First-principles data

Z phase (TaCrN), -0.75% biaxial strain in the (001) plane by r2SCAN -> strain normal to the (001) plane 0.413 %
LiHfRhPb [F-43m] by SCAN -> hole mass (harmonic mean over directions) 0.476 m_e
beta-Ag₂CdI₄ [I-42m], +2.4% biaxial strain in the (100) plane, other dimensions held by HSE06 (remark: without LO-TO splitting) -> top optical phonon 134 cm⁻¹
Hf₅Pt₃ [P-4m2] by PBEsol -> energy of formation -0.7 eV per atom
YAg₂GaS₄ [I-4], on the lattice of ScAg2GaS4 by HSE06 -> lowest optical phonon at the zone centre (negative if imaginary) 20.08 cm⁻¹
KSrHgP [F-43m] by PBEsol (remark: doubtful) -> static permittivity 44
InCdBiCl₆ [P312] by EV93 -> hole mass (harmonic mean over directions) 0.964 m_e
Sc₄Te₃SeS₃ [C2] by r2SCAN+SOC -> volume 24 Å³ per atom
Ti₂MoPd [P4/mmm] by PBEsol -> elastic Debye temperature 356.6 K
TaMoN₂ [Cmc2₁] by PET-OMAD-S (machine-learned potential) -> energy of formation -1.0 eV per atom
MgZrO₃ [R3c] by HSE06+BSE -> binding energy of the lowest direct exciton 0.849 eV, energy of the lowest bright exciton 5.623 eV, refractive index at 589 nm with excitons 2.108
TaSi [Cmcm] by HSE06 -> density of states within about 0.2 eV of the Fermi level 0.400 states/eV per atom
Y₂O₂BrI [P4mm], +4.5% shear strain between [110] and [001] by rVV10 -> calculated smallest direct gap 3.438 eV
NiAu₃ [I4/mmm] by r2SCAN -> density of states within about 0.2 eV of the Fermi level 0.548 states/eV per atom, mean Fermi velocity 5.672 10⁵ m/s, Drude plasma energy (mean over directions) 6.139 eV, Drude plasma energy (in the basal plane) 6.110 eV, Drude plasma energy (along c) 6.198 eV, resistivity times mean free path, ρλ (mean over directions) 9.187 10⁻¹⁶ Ω m²
Y3ScIr4 [P4/mmm] by PET-OMat-S (machine-learned potential) -> elastic constant C44 58.11 GPa, Poisson's ratio (Hill average) 0.338, longitudinal speed of sound in a polycrystal 4.168 km/s, transverse speed of sound in a polycrystal 2.061 km/s, elastic Debye temperature 256.7 K
Mg5SeTe4 [I-4m2] by MACE-MPA-0 (machine-learned potential) (remark: without LO-TO splitting) -> top optical phonon 268 cm⁻¹
Hg₂Zn₃S₃Te₂ [Cm] by PBEsol -> volume 25 Å³ per atom
CdSnSSe [P-6m2] by r2SCAN -> lowest optical phonon at the zone centre (negative if imaginary) 27.53 cm⁻¹
Cs₂HfBr₆ [P-3m1] by r2SCAN (remark: without LO-TO splitting) -> top optical phonon 200 cm⁻¹
ZrCu2Si2 [I4/mmm] by r2SCAN -> resistivity from phonons at 300 K (in the basal plane) 24.50 μΩ cm, resistivity from phonons at 300 K (along c) 29.36 μΩ cm, electron-phonon coupling constant λ 0.252, electrons' mean free path at 300 K 14.74 nm
Ir₂Te [P6₃/mmc] by PBEsol -> lowest optical phonon at the zone centre (negative if imaginary) 61.88 cm⁻¹
Al2BPAs2 [P3m1], +0.5% biaxial strain in the (0001) plane by PBEsol -> energy relative to the unstrained cell 0.473 meV/atom, mean in-plane stress, positive in tension 0.824 GPa
Ti₃Ni₂Au₃ [P-62m] by EAM (force field) (remark: doubtful: it relaxed to a cell whose proportions differ from the given one's by over 8%) -> volume 16 Å³ per atom
wurtzite BP [P6₃mc], +0.8% uniaxial strain along [11-20] by GFN1-xTB (tight binding) -> volume 12 Å³ per atom [observed: unstrained BP (F-43m): volume 11.68 Å³/atom (diffraction)]
CdS [P6₃mc], at 1.5 GPa by PBEsol -> lattice constant a 4.088 Å, lattice constant c 53.37 Å, density 4.970 g/cm³, mean distance to the nearest neighbour 2.503 Å, shortest distance from S to its first shell of neighbours 2.502 Å, longest distance from S to its first shell of neighbours 2.503 Å [observed: CdS (hexagonal, P63mc) at ambient pressure: density 4.82 g/cm³ (298 K)]
RbMgH₂F [P4/mmm], +0.75% uniaxial strain along [110] by LDA -> energy relative to the unstrained cell 0.235 meV/atom, uniaxial stress, positive in tension 0.782 GPa
Pb7S5Se2 [R-3m] by rMS-RPBEl -> volume 28 Å³ per atom
Cd₂InPN₄ [Pmn2₁] by PBEsol -> volume 13 Å³ per atom
InGa₃P₂Bi₂ [Pm] by HSE06 -> density of states within about 0.2 eV of the Fermi level 0.052 states/eV per atom
Pb₄SnS₅ [R-3m], on the lattice of Pb4SnSe5 by PBEsol -> calculated band gap 0.3 eV [observed: unstrained Pb0.8Sn0.2S (alloy, Pnma): band gap 1.22 eV (295 K, diffuse reflectance)]
HP-Bi₂O₃, +0.8% biaxial strain in the (10-10) plane by CHGNet 0.3.0 (machine-learned potential) -> volume 17 Å³ per atom [observed: unstrained Bi2O3 (P-421c): volume 16.91 Å³/atom (diffraction)]
Sr3Ca5As4 [C2], +1.12% shear strain between [010] and [001] by PBEsol (remark: without LO-TO splitting) -> top optical phonon 219 cm⁻¹